DFT results

* post-aragonite strontium carbonate: MS-PBEl (remark: doubtful) average electron effective mass 2.33 m_0
* epsilon-indium sulfide, under +4.5% shear between [0001] and [11̄00]: GW (G0W0 from LDA) calculated electronic band gap 1.17 eV [experiment: unstrained In2S3 (I41/amd): band gap 2.12 eV (powder, optical characterisation)]
* As₄Li₆LuY [C2/m, no. 12]: r2SCAN mean atomic volume 17.1 Å³/atom
* ordered Sn₀.₂₅Si₀.₇₅ [Pmmn, no. 59]: r2SCAN calculated electronic band gap 0.49 eV
* MgMoTeO₆ (magnesium telluromolybdate) [P312, no. 149]: PBEsol+DMFT largest screened d-shell local moment in the paramagnetic phase 0.000 μ_B, max. instantaneous d moment 1.587 μ_B
* Cd₂OS [P3m1, no. 156]: r2SCAN+D3(BJ)+SOC calculated electronic band gap 0.00 eV
* Mg2ZnCdPt2O8 [Imm2], -0.5% uniaxial strain along [010]: PBEsol (remark: doubtful) direction-averaged optical dielectric constant 5.363, n_avg (long-wavelength limit, mean over directions) 2.316
* LiTiRhPb [F-43m]: r2SCAN lattice constant a 6.356 Å, volumetric mass density 9.438 g/cm3, ⟨d_NN⟩ 2.752 Å, distance from titanium to the closest atom in its first coordination shell 2.752 Å, largest Ti–ligand distance in the first coordination shell 2.752 Å